## ordered LiBS0.5TeSe0.5 (space group C2, no. 5)
DFT-r2SCAN results
volume: 19.5 Å³ per atom

## chalcopyrite CuBS2
DFT-PBEsol results
volume: 13.8 Å³ per atom

## ZrIrCu (space group Cmcm, no. 63), under an applied pressure of 20 GPa
TM results
volume: 14.8 Å³ per atom

## ordered Cd0.875Zn0.125S (space group P3m1, no. 156)
DFT-r2SCAN results
volume: 24.7 Å³ per atom

## CuSc2O (space group R3m, no. 160), (0001)-plane biaxial strain: +1.5%
DFT (LDA) results
volume: 13.9 Å³ per atom

## ordered GdCoSi0.5Ge2.5 (space group Amm2, no. 38)
MACE-MPA-0 (machine-learned potential) results
volume: 17.6 Å³ per atom

## CoRu7 (space group Fm-3m, no. 225)
DFT-r2SCAN results
volume: 13.2 Å³ per atom

## ordered NaSn0.5Ge0.5Br3 (space group R3, no. 146)
DFT (LDA) results
volume: 28.8 Å³ per atom

## ordered ZnS0.5Te0.5 (space group P3m1, no. 156), -1.5% strain applied along the [0001] axis
DFT-PBEsol results
volume: 23.3 Å³ per atom

## B1 aluminium nitride, under an applied pressure of 10 GPa
DFT-r2SCAN results
volume: 7.9 Å³ per atom
experiment: AlN (P63mc) at ambient pressure: volume 10.43 Å³/atom (diffraction)

## digallium pentatelluride (space group I4/m, no. 87)
PET-OMAD-S (machine-learned potential) results
volume: 30.0 Å³ per atom

## Al2PSb (space group Pmn21)
PET-OMAD-S (machine-learned potential) results
volume: 24.3 Å³ per atom